Formula & Space group & System & lab value & Functional & Remark & Result \\
\hline
ruthenium monosilicide & P63/mmc, hexagonal & - & - & DFT (LDA) & - & near-Fermi-level density of states (DOS, window half-width ≈ 0.2 eV) 0.543 states/eV per atom; mean Fermi velocity ⟨v_F⟩ 2.379 10⁵ m/s \\
lithium indate & P4/nmm, tetragonal & ε_biax = +1.5% in the (001) plane & - & SevenNet-0+D3(BJ) (machine-learned potential) & - & ΔE vs. the undeformed cell 2.394 meV per atom; avg. in-plane stress (+ = tension) 2.122 GPa \\
monoclinic potassium hexachlorostannate(IV) & - & - & - & DFT-HSE06 & - & theoretical smallest direct gap 4.218 eV \\
CNTiV & R3m, rhombohedral & - & - & WC & - & near-Fermi-level density of states (DOS, window half-width ≈ 0.2 eV) 0.427 states/eV per atom; mean Fermi velocity ⟨v_F⟩ 4.227 10⁵ m/s \\
HfN3TiZr & I4mm, tetragonal & - & - & SevenNet-l3i5 (machine-learned potential) & - & Hill shear modulus 123.3 GPa; Hill Young's modulus E_H 317.8 GPa; second-order elastic constant C11 420.1 GPa; second-order elastic constant C12 208.5 GPa; second-order elastic constant C13 143.6 GPa; second-order elastic constant C33 429.6 GPa \\
boron monoarsenide & - & freestanding sheet & - & SCAN & - & ionization energy 5.08 eV \\
BiO6Pb2V & P4/mmm, tetragonal & pressure: 2 GPa & - & DFT-PBEsol & not the ground state & length of lattice vector a 4.137 Å; cell parameter along the c axis 8.077 Å; density 9.253 g/cm³; mean distance to the closest neighbouring atom 2.110 Å; shortest Bi nearest-neighbour distance 2.068 Å; first-shell Bi bond distance (max.) 2.248 Å \\
trimanganese carbide & Cmcm, orthorhombic & pressure: 6 GPa & - & r2SCAN+rVV10 & doubtful & near-Fermi-level density of states (DOS, window half-width ≈ 0.2 eV) 1.004 states/eV per atom \\
MnO6SnTi2 & R3, rhombohedral & - & - & DFT (LDA) & - & max. atomic spin moment m_s 4.678 μ_B \\
C5Si4Sn & I-4m2, tetragonal & - & - & GFN1-xTB (tight binding) & - & conduction-band effective mass 0.44 m_0 \\
O6Si2Ti & C2, monoclinic & -0.8% axial strain in the [010] direction & - & DFT-PBEsol & - & first-shell Ti bond distance (max.) 1.807 Å \\
AlB2GaN4 & Amm2, orthorhombic & -1% axial strain in the [100] direction & - & DFT-PBEsol & - & first-shell Ga bond distance (max.) 1.885 Å; average transverse strain 0.167 % \\
Si5Sn & P-3m1, trigonal & - & - & DFT-PBEsol & - & theoretical band gap 0.00 eV \\
indium trichloride & R-3c, rhombohedral & - & InCl3 (C2/m): density 3.46 g/cm³ (298 K) & DFT-r2SCAN & - & density 3.718 g/cm³; mean distance to the closest neighbouring atom 2.541 Å; length of lattice vector a 6.293 Å; cell parameter along the c axis 17.28 Å; ⟨d⟩ from the Cl site to its 2 NNs 2.541 Å \\
Ge2HfO8Zr & I-4, tetragonal & - & - & SevenNet-l3i5 (machine-learned potential) & - & second-order elastic constant C44 67.33 GPa; Poisson's ratio (Voigt–Reuss–Hill average) 0.325; longitudinal wave speed c_L in a polycrystal 6.792 km/s; S-wave velocity of the polycrystalline material 3.456 km/s; Debye temperature derived from elastic moduli 523.1 K \\
hcp aluminium & - & ε_biax = -0.5% in the (0001) plane & - & rVV10 & - & near-Fermi-level density of states (DOS, window half-width ≈ 0.2 eV) 0.424 states/eV per atom; mean Fermi velocity ⟨v_F⟩ 14.79 10⁵ m/s; ΔE vs. the undeformed cell 0.359 meV per atom; avg. in-plane stress (+ = tension) -0.545 GPa \\
α-germanium monotelluride & R3m, rhombohedral & - & GeTe (Fm-3m): volume 26.81 Å³/atom (diffraction) & DFT-PBEsol & - & cell volume per atom 26.2 Å^3/atom \\
zinc-blende CdTe & F-43m & - & volume 34.01 Å³/atom (diffraction) & Stillinger-Weber (force field) & - & cell volume per atom 34.4 Å^3/atom \\
Au2NaRb & Fm-3m, cubic & - & - & DFT-PBEsol & - & ΔH_f 0.06 eV/atom \\
copper(II) oxide & P42/mmc, tetragonal & +2.4% axial strain in the [001] direction & - & PBE+D3 & - & near-Fermi-level density of states (DOS, window half-width ≈ 0.2 eV) 0.569 states/eV per atom; mean Fermi velocity ⟨v_F⟩ 2.916 10⁵ m/s \\
C3HfMo2Nb3 & P3m1, trigonal & - & - & PET-OMat-S (machine-learned potential) & - & Hill shear modulus 89.01 GPa; Hill Young's modulus E_H 233.9 GPa; second-order elastic constant C11 380.7 GPa; second-order elastic constant C12 112.7 GPa; second-order elastic constant C13 132.7 GPa; second-order elastic constant C33 369.7 GPa \\
Nb5P6 & P63/mcm, hexagonal & - & - & DFT-PBEsol & - & cell volume per atom 16.4 Å^3/atom \\
Cd2I3Cl & R-3m & -0.8% biaxial strain in the (0001) plane & - & PBE+D3(BJ) & - & ΔE vs. the undeformed cell 0.901 meV per atom; avg. in-plane stress (+ = tension) -0.437 GPa \\
MoReSe3Te & P3m1, trigonal & pressure: 3 GPa & - & rev-vdW-DF2 & - & cell volume per atom 20.4 Å^3/atom \\